DFT results

wurtzite gallium phosphide [P6₃mc], applied [0001]–[112̄0] shear of +3.6%; revPBE; E_strain 3.546 meV per atom; shear stress component 1.480 GPa
Ta₃SbO₁₀ [Pmm2]; DFT (LDA); formation enthalpy -2.7 eV/atom
Sn₄Ge₉Si₃ [P3m1], +1.5% strain applied along the [0001] axis; PET-OMAD-S (machine-learned potential); E_strain 1.839 meV per atom; σ_uniaxial (tensile > 0) 1.563 GPa
full-Heusler Co₂FeAl; LDA (VWN); Fermi velocity averaged over the Fermi surface 5.243 10⁵ m/s; highest spin moment of any atom 2.696 μ_B [measured: CoFe0.5Al0.5 (Pm-3m): ordered moment = 2.68 μB (film, 10 nm, for Fe, 300 K, XMCD sum rules)]
titanium nitride, under biaxial strain of -0.75% in the (001) plane; PET-OMAD-S (machine-learned potential); wavenumber of the lowest-lying optical phonon at the Brillouin zone centre (negative if imaginary) 521.8 cm^-1
cesium hexafluoroniobate [R3̄], -0.5% strain applied along the [0001] axis; optB88-vdW; mean atomic volume 18 A^3/atom [measured: unstrained CsNbF6 (R-3): volume = 18.22 Å³/atom (diffraction)]
Ta₃Hf₂CrSb₂ [Pm]; SevenNet-0 (machine-learned potential) (remark: without LO-TO splitting); highest Γ-point phonon frequency 211 cm^-1
calcium pyroniobate [Cmc2₁]; SevenNet-l3i5 (machine-learned potential); wavenumber of the lowest-lying optical phonon at the Brillouin zone centre (negative if imaginary) 52.89 cm^-1
WMoSe₄ [Pmmn], under biaxial strain of +0.5% in the (010) plane; GFN1-xTB (tight binding); direction-averaged hole mass m_h (harmonic mean) 1.063 m0; E_strain 0.547 meV per atom; average in-plane stress (σ_xx + σ_yy)/2 (tensile > 0) 0.886 GPa
Cu2ZnSnO4 [P-3m1]; DFT (LDA); mean atomic volume 13 A^3/atom
SnPt₃SSe₇ [P3m1], under biaxial strain of +2.4% in the (0001) plane; DFT-PBE; density of states within about 0.4 eV of the Fermi energy 0.232 states/eV per atom
6H-silicon carbide; DFT-PBE; direction-averaged hole mass m_h (harmonic mean) 0.617 m0 [measured: hole mass = 1 m_e (6H)]
high-temperature γ-sodium disilicate; DFT-PBEsol; electron effective mass m* 0.52 m0
Hf3TiO8 [C222]; SevenNet-l3i5 (machine-learned potential); formation enthalpy -3.4 eV/atom
In₃AlN₄ [Pc]; DFT-PBE; electron effective mass m* 0.08 m0
cubic HfO2 [Fm-3m]; PW91; electron effective mass m* 0.86 m0
magnesium antimonide [P3̄m1]; DFT (LDA); mean atomic volume 25 A^3/atom [measured: volume = 26.18 Å³/atom (diffraction)]
SnGeSi₁₂ [R3m]; DFT-PBEsol; unit cell dimension a 3.902 angstrom; lattice parameter c 67.18 angstrom; crystallographic density D_x 2.971 g/cm³; mean distance to the closest neighbouring atom 2.368 angstrom
magnesium titanate [C2/m], under biaxial strain of +4.5% in the (001) plane; MACE-MPA-0+D3(BJ) (machine-learned potential); mean atomic volume 11 A^3/atom [measured: unstrained MgTiO3 (R-3): volume = 10.25 Å³/atom (diffraction)]
Cd3In2O6 [R3m]; MACE-MPA-0 (machine-learned potential); elastic stiffness constant C44 23.72 GPa
MgCdFeF₆ [C2/c]; PBE+U; mean atomic volume 13 A^3/atom
BaLaVO₄ [I4mm]; PBE+U; formation enthalpy -3.2 eV/atom
SnGeSi₄ [P1̄], -0.5% strain applied along the [010] axis; MACE-MPA-0 (machine-learned potential); mean atomic volume 23 A^3/atom
ZrTi3O8 [Immm]; PBE+U; calculated direct band gap 2.351 eV
Rb₃K₃Au₂O₂ [P4̄m2], +2.4% strain applied along the [110] axis; PBE0@PBE; calculated direct band gap 2.288 eV
Ga2Pb [Fd-3m]; PBE+rVV10L (remark: doubtful: it includes the strain energy of another functional's geometry); formation enthalpy 0.0 eV/atom
orthorhombic lanthanum tantalate, under biaxial strain of +2.4% in the (001) plane; PET-OMAD-S+D3(BJ) (machine-learned potential); mean atomic volume 14 A^3/atom [measured: unstrained LaTaO4 (Cmc21): volume = 13.61 Å³/atom (diffraction)]
K₂AuF₄ [C2/m], starting from the P2/c structure; DFT-PBE (remark: doubtful); lattice parameter c 6.660 angstrom; shortest interatomic distance involving Au 2.050 angstrom
In₂Ga₂Sb₃P [R3m], under biaxial strain of +2% in the (0001) plane; DFT-PBE; unit cell dimension a 4.518 angstrom; lattice parameter c 43.18 angstrom; crystallographic density D_x 4.995 g/cm³; mean distance to the closest neighbouring atom 2.681 angstrom; shortest center-to-vertex distance in the P coordination polyhedron 2.578 angstrom; longest P–neighbour distance in the first coordination sphere 2.677 angstrom
TiCoGe₂ [P4/mmm]; DFT-PBE; density of states within about 0.2 eV of the Fermi energy 0.709 states/eV per atom; Fermi velocity averaged over the Fermi surface 2.770 10⁵ m/s; highest spin moment of any atom 0.099 μ_B; near-E_F spin polarization -10.24 %
AuCuSn8 [C222]; DFT-PBE; longest Sn–neighbour distance in the first coordination sphere 3.131 angstrom
CoCu [P6̄m2]; MACE-MPA-0 (machine-learned potential); formation enthalpy 0.1 eV/atom